crystal & symmetry & system & theory & remark & volume [A^3/atom] & experimental value \\
\hline
Ta3Pd2 & I4/mmm & - & BEEF-vdW & - & 17.2 & - \\
ZrVI6 & P-31m & at 2 gigapascals & DFT-LDA & not the ground state & 30.9 & - \\
AgRhS2 & R-3m & - & DFT-LDA & - & 18.5 & - \\
ordered Mg0.5Cd0.5Pd & Fm-3m & - & DFT-LDA & - & 15.5 & - \\
ScY3Ga2N6 & P3m1 & - & MACE-MPA-0+D3(BJ) (machine-learned potential) & - & 15.2 & - \\
PdPtF6 & R-3 & -1% strain applied along the [0001] axis & HSE06 hybrid DFT & doubtful: it relaxed to a cell whose proportions differ from the given one's by over 8% & 14.7 & unstrained PdPtF6 (R-3): volume 13.11 Å³/atom (diffraction) \\
MgSnO3 & P21/m & biaxially strained by -1.5% in the (001) plane & optB88-vdW & - & 13.7 & - \\
Zn2ZrO4 & Imma & - & PET-MAD-S 1.6 (machine-learned potential) & - & 11.8 & - \\
Cu2O & Pn-3m & - & r2SCAN meta-GGA & - & 12.8 & volume 12.97 Å³/atom (diffraction) \\
CaMgAsCl & R-3m & - & rev-vdW-DF2 & - & 24.4 & - \\
Ba3SrNb2O9 & P-3m1 & - & SG4 & - & 15.5 & Ba3SrNb2O9 (P63/mmc): volume 16.33 Å³/atom (diffraction) \\
LaMn2Ge2N & Cmmm & biaxially strained by +1% in the (001) plane & HSE06 hybrid DFT & doubtful: this method may have relaxed the cell to another structure than the given one & 17.1 & - \\